First-principles data

GGA-PBEsol gives V₂CO in R3̄m, no. 166 (-1.5% biaxial strain parallel to (0001)) a volume of 8.8 Å³ per atom. GGA-PBE predicts that zinc-blende CdS has a volume of 26.5 Å³ per atom. When it is measured, the volume is 24.81 Å³/atom (diffraction). PBE+U predicts that Na₄AuVO₅ in Cmcm, no. 63 has a volume of 14.0 Å³ per atom. GGA-PBE gives Ti2CoNi3Si6 in Amm2 (+1% uniaxial strain along [001]) a volume of 14.1 Å³ per atom. PET-MAD-S 1.6+D3(BJ) (machine-learned potential) predicts that tetragonal Ru₂Si₃ ([001] axis strained uniaxially by -4.5%) has a volume of 13.2 Å³ per atom. Measurements on unstrained Ru2Si3 (P-4c2) find a volume of 13.47 Å³/atom (diffraction). GFN1-xTB (tight binding) gives ordered GaP₀.₇₅As₀.₂₅ in Amm2, no. 38 ([100] axis strained uniaxially by +1.5%) a volume of 23.0 Å³ per atom. PET-OMAD-S (machine-learned potential) predicts that OsSi in P6₃/mmc, no. 194 (NiAs-type starting geometry) has a volume of 14.4 Å³ per atom. As measured, OsSi (P213) has a volume of 13.22 Å³/atom (diffraction). DFT-LDA predicts that LiAg₂Al in Fm3̄m, no. 225 has a volume of 14.7 Å³ per atom. In experiments on it, the volume is 15.74 Å³/atom (diffraction). MACE-MPA-0 (machine-learned potential) gives HfTaMoC₃ in P3m1, no. 156 a volume of 11.3 Å³ per atom. PET-MAD-S 1.6 (machine-learned potential) gives TiPtSi₂ in Pmn2₁, no. 31 a volume of 15.5 Å³ per atom. GGA-PBE predicts that cubic perovskite NaTaO₃ ([001] axis strained uniaxially by -1.5%) has a volume of 12.5 Å³ per atom. Measurements on unstrained NaTaO3 (Pm-3m) find a volume of 12.15 Å³/atom (diffraction). PET-OMAD-S (machine-learned potential) predicts that Si₃Sb₄ in P6₃/m, no. 176 has a volume of 31.2 Å³ per atom.